compound, symmetry, case, functional, remark, result, lab value
Sn6SSe2Te3, No. 12, -, PET-OMat-S (machine-learned potential), -, volume 29.7 Å^3/atom, -
MoW3S6Te2, No. 6, -, PET-OMAD-S+D3(BJ) (machine-learned potential), -, Voigt–Reuss–Hill shear modulus 43.32 GPa; E_VRH 108.3 GPa; polycrystalline Poisson's ratio ν (Hill average) 0.249, -
B4Al4NP7, No. 8, -, SevenNet-0 (machine-learned potential), -, volume 14.6 Å^3/atom, -
CuKCl2, No. 123, -, DFT-PBE, -, ρ 2.964 g/cm^3; average nearest-neighbor distance 2.878 Å; a-axis length 4.110 Å; length of lattice vector c 5.755 Å; average of the 6 shortest interatomic distances from the K site 2.897 Å, -
InGaN2, P-4m2, -, GFN1-xTB (tight binding), -, C44 50.21 GPa; polycrystalline Poisson's ratio ν (Hill average) 0.303; empirical-model Hv 5.990 GPa; polycrystalline P-wave velocity 4.856 km s⁻¹; vt (polycrystal) 2.582 km s⁻¹; θD from elastic constants 349.6 K, -
PbGe, No. 216, -, DFT-PBEsol, -, D(E) averaged from about 0.2 eV below to about 0.2 eV above EF 0.170 states/eV per atom; ⟨vF⟩ 8.144 10⁵ m/s, -
In5GaAs6, P-4m2, at 1 GPa, DFT-PBEsol, -, lowest optical-branch frequency at the BZ center (negative for an imaginary mode) 40.13 1/cm, -
Ca4HfN4, P-1, +1% biaxial strain in the (100) plane, DFT-r2SCAN, -, computed smallest valence-to-conduction band gap at the same k-point 1.701 eV, -
Al6P2NAs3, No. 157, -, DFT-PBE, -, ΔEf -0.57 eV atom⁻¹, -
SnCr3O8, No. 12, under an applied pressure of 6 GPa, DFT-PBEsol, -, volume 9.8 Å^3/atom, -
MoWCSi, No. 156, biaxially strained by -1% in the (0001) plane, DFT-PBEsol, -, volume 12.2 Å^3/atom, -
anatase-type ZrO2, I41/amd, -2% biaxial strain in the (110) plane, DFT-HSE06, -, computed energy gap 5.48 eV, unstrained ZrO2 (P21/c): band gap 5.5 eV
tetragonal WNiSr2O6, -, -, CHGNet 0.3.0 (machine-learned potential), -, volume 12.8 Å^3/atom, volume 12.22 Å³/atom (diffraction)
hexagonal-diamond Ge, -, "+1.5% biaxial strain parallel to (0001), zero out-of-plane strain", SevenNet-l3i5 (machine-learned potential), -, lowest optical-branch frequency at the BZ center (negative for an imaginary mode) 67.11 1/cm, -
Li3PS4, I-42m, -1% uniaxial strain along [110], PET-OMat-S (machine-learned potential), -, lowest optical-branch frequency at the BZ center (negative for an imaginary mode) 99.20 1/cm, -
Nb3WNi4Si4, Pm, -2.4% biaxial strain in the (001) plane, DFT-PBE, -, D(E) averaged from about 0.4 eV below to about 0.4 eV above EF 0.581 states/eV per atom, -
Li2TaNbO6, C2, -, DFT-PBE, doubtful: it includes the strain energy of another functional's geometry, ΔEf -2.62 eV atom⁻¹, -
GaBN2, No. 160, under an applied pressure of 5 GPa, DFT-r2SCAN, -, electron effective mass 0.43 mₑ, -
TiZrBa2O6, No. 25, "-2.25% biaxial strain parallel to (001), zero out-of-plane strain", DFT-PBEsol, doubtful: it includes the strain energy of another functional's geometry, energy relative to the unstrained structure -6.778 meV atom⁻¹, -
Au4Ni, No. 229, fixed NiHg4 cell, DFT-r2SCAN, -, total magnetic moment per atom 0.10 μ_B/atom, -
YCu, Pm-3m, -, DFT-PBEsol, without LO-TO splitting, highest phonon wavenumber at q = 0 (without LO–TO splitting) 149 1/cm, -
NiAl5, C2/m, -, MACE-MPA-0 (machine-learned potential), -, volume 14.8 Å^3/atom, -
TiZrO4, No. 141, -, rigid-ion Morse (force field), -, volume 12.4 Å^3/atom, -
rock-salt SrTe, No. 225, "ε_[111] = +1%, uniaxial", PBE0@PBE, -, computed smallest valence-to-conduction band gap at the same k-point 4.013 eV, unstrained SrTe (Fm-3m): smallest direct gap 3.6 eV (optical spectroscopy)
IrPtGeSi, No. 99, fixed PtNiGeSi cell, DFT-PBE, -, D(E) averaged from about 0.2 eV below to about 0.2 eV above EF 0.360 states/eV per atom; ⟨vF⟩ 5.534 10⁵ m/s, -
Ga2InN3, No. 156, "ε_[1-100] = -1.2%, uniaxial", HSE06@PBE, -, computed smallest valence-to-conduction band gap at the same k-point 1.502 eV, -
NaLiTa2O6, R3, "+3% uniaxial strain along [1-100], other dimensions held", MACE-MPA-0 (machine-learned potential), -, energy relative to the unstrained structure 5.869 meV atom⁻¹; axial stress under uniaxial loading (tensile positive) 5.069 GPa, -
WSe3, No. 191, -, rev-vdW-DF2, -, D(E) averaged from about 0.4 eV below to about 0.4 eV above EF 0.731 states/eV per atom, -
NaI, No. 141, -, r²SCAN+D4, -, energy relative to the rock-salt phase 133.5 meV atom⁻¹, -
ScSbO4, Cmmm, -, DFT-PBE, -, lowest optical-branch frequency at the BZ center (negative for an imaginary mode) 119.0 1/cm; mean high-frequency relative permittivity 4.574, -
ZnCdCa, No. 46, "+3% biaxial strain parallel to (001), zero out-of-plane strain", DFT-PBE, -, average nearest-neighbor distance 2.940 Å; smallest first-neighbour distance of cadmium 2.830 Å; distance from cadmium to the furthest atom in its first coordination sphere 3.562 Å, -
GaAl2NP2, No. 156, -, DFT-PBE, -, lowest optical-branch frequency at the BZ center (negative for an imaginary mode) 86.67 1/cm, -